{"formula": "CoMn2Ta2V", "sg": "Cmcm", "xc": "SevenNet-0 (machine-learned potential)", "average volume per atom [Å³ per atom]": 13.5}
{"formula": "Cu2GaPtSc4", "sg": "R-3m", "xc": "PET-OMAD-S (machine-learned potential)", "average volume per atom [Å³ per atom]": 17.1}
{"formula": "As2CoIrTi2", "sg": "P-4m2", "xc": "DFT (LDA)", "average volume per atom [Å³ per atom]": 15.2}
{"formula": "O2RbSc", "sg": "I-42d", "experiment": "O2RbSc (P63/mmc): volume 14.63 Å³/atom (diffraction)", "xc": "DFT-PBEsol", "average volume per atom [Å³ per atom]": 18.7}
{"formula": "AlBaGeHgZn", "sg": "C2", "xc": "DFT-PBEsol", "average volume per atom [Å³ per atom]": 22.7}
{"formula": "ordered ZnSe0.4Te0.6", "sg": "Imm2", "xc": "Stillinger-Weber (force field)", "average volume per atom [Å³ per atom]": 26.1}
{"formula": "CaO6Pb2Ru", "sg": "P21/c", "xc": "DFT-r2SCAN", "average volume per atom [Å³ per atom]": 13.7}
{"formula": "CoFe3MnNi", "sg": "P4mm", "xc": "MEAM (force field)", "average volume per atom [Å³ per atom]": 11.7}
{"formula": "ordered BaSe0.25Te0.75", "sg": "Cmmm", "xc": "DFT-PBEsol", "average volume per atom [Å³ per atom]": 40.1}
{"formula": "Rh2W", "sg": "P21/m", "xc": "DFT-r2SCAN", "average volume per atom [Å³ per atom]": 14.3}
{"formula": "HgS2Sn", "sg": "P-3m1", "xc": "r2SCAN+D3(BJ)-ATM", "average volume per atom [Å³ per atom]": 25.8}
{"formula": "HfI6Na2", "sg": "R-3", "xc": "HSE06+D3", "average volume per atom [Å³ per atom]": 39.1}
{"formula": "AsBeLi", "sg": "P63mc", "experiment": "AsBeLi (P4/nmm): volume 14.57 Å³/atom (diffraction)", "xc": "DFT-PBEsol", "average volume per atom [Å³ per atom]": 13.1}
{"formula": "palmierite-type Ba3Nb2O8", "experiment": "volume 17.29 Å³/atom (diffraction)", "xc": "DFT-r2SCAN", "average volume per atom [Å³ per atom]": 17.4}
{"formula": "B6MgSc2", "sg": "P6/mmm", "xc": "DFT-HSE06", "average volume per atom [Å³ per atom]": 9.8}
{"formula": "Al6As5P", "sg": "R3", "xc": "GFN1-xTB (tight binding)", "average volume per atom [Å³ per atom]": 21.6}